Simulation summary

Sr3RuO6 in C2/m, -0.5% uniaxial strain along [100] / PBEsol / density of states within about 0.2 eV of the Fermi energy: 0.489 states/eV per atom / spin polarization P close to the Fermi level: 93.19 % / max. atomic spin moment ms: 1.272 μ_B / E(ε) − E(0): 0.185 meV/atom / uniaxial tensile stress (negative in compression): -0.704 GPa
NbMoIr6 in P-6m2 / PET-MAD-S 1.6 (machine-learned potential) / cell volume per atom: 14.7 Å³/atom
Ba5SnS6 in C2/m, no. 12 / PET-OMat-S (machine-learned potential) / cell volume per atom: 32.3 Å³/atom
HgAsSb in P4/nmm / HSE06 / calculated band gap Eg: 0.00 eV
CoNiCuAl2 in P3m1, no. 156, at 3 GPa / PBEsol / density of states within about 0.2 eV of the Fermi energy: 0.559 states/eV per atom
MoReS4 in P21/m, no. 11 / r2SCAN+D3(BJ) / average nearest-neighbor distance at the 3-coordinate S site: 2.416 Å
ScNiSb in F-43m, no. 216, on the lattice of LuNiSb / r2SCAN / calculated band gap Eg: 0.31 eV; vs measured: unstrained ScNiSb (F-43m): band gap 0.38 eV (Arrhenius fit of resistivity)
Au5Zn4Ge in P4/mmm, no. 123 / LDA / density of states within about 0.2 eV of the Fermi energy: 0.227 states/eV per atom
Sr2RuMnO6 in P4/mcc, no. 124 / mBEEF (remark: doubtful: it includes the strain energy of another functional's geometry) / relative energy E_rel (reference: I4/m ordering): -37.76 meV/atom
Ta6CrMo5 in Immm, no. 71 / PBEsol / K0: 244 GPa
Ga2Al5Sb7 in R3m, no. 160 / vdW-DF2 / CBM effective mass: 0.04 m_0
AuPF6 in C2/c, no. 15 / PBEsol / average nearest-neighbor distance ⟨dNN⟩: 1.690 Å / length of lattice vector a: 9.751 Å / cell angle beta (conventional cell): 101.3 deg / shortest Au–X distance (X any atom): 2.089 Å
MnB2GeO6 in R-3, no. 148, spins ferromagnetic / HISS / cell volume per atom: 9.1 Å³/atom
InGa5P6 in Pmm2, no. 25, +1.5% shear strain between [100] and [010] / LDA (remark: doubtful) / CBM effective mass: 0.09 m_0
VNi2Te6 in C2/m, no. 12, at 6 GPa / HSE06+D3(BJ) / magnetic moment per atom: 0.24 μB/atom
CuFeS2 in I-4 / OFR2 / magnetic moment per atom: 0.00 μB/atom
Pb4SbBr5 in C2/m, no. 12 / PBEsol / aggregate shear-wave velocity VS: 1.119 km s⁻¹ / elastic Debye temperature θD: 112.3 K
Cs2MgZnAg2S4 in C222 / HSE06 / energy at which optical absorption first reaches 10 per micrometre: 4.172 eV / reflectance at 589 nm: 12.98 % / refractive index n (λ = 589 nm): 2.126 / extinction coefficient at 589 nm: 0.000 / refractive index n (λ = 193 nm): 2.141 / extinction coefficient at 193 nm: 1.503
RhPdAs in P-62m, +2% uniaxial strain along [0001], other dimensions held / PET-OMAD-S (machine-learned potential) / E(ε) − E(0): 3.505 meV/atom / uniaxial tensile stress (negative in compression): 3.752 GPa
wurtzite CdO in P63mc, -1% uniaxial strain along [11-20] / PBEsol / cell volume per atom: 16.2 Å³/atom; vs measured: unstrained CdO (Fm-3m): volume 12.94 Å³/atom (diffraction)
FeCo2Ni in P4/mmm, no. 123 / PBEsol / cell volume per atom: 10.6 Å³/atom
Sc4Bi3Te in Cmmm, no. 65 / TM / calculated band gap Eg: 0.00 eV
bcc tantalum / LDA / cell volume per atom: 17.2 Å³/atom; vs measured: volume 18.06 Å³/atom (diffraction)
Ba3CoNb2O9 in P-3m1, +6.75% shear strain between [0001] and [11-20] / r2SCAN / magnetic moment per atom: 0.20 μB/atom; vs measured: unstrained Ba3CoNb2O9 (P-3m1): saturation moment per atom 0.1 μB (powder, in a saturating field, 0.5 K, SQUID magnetometry)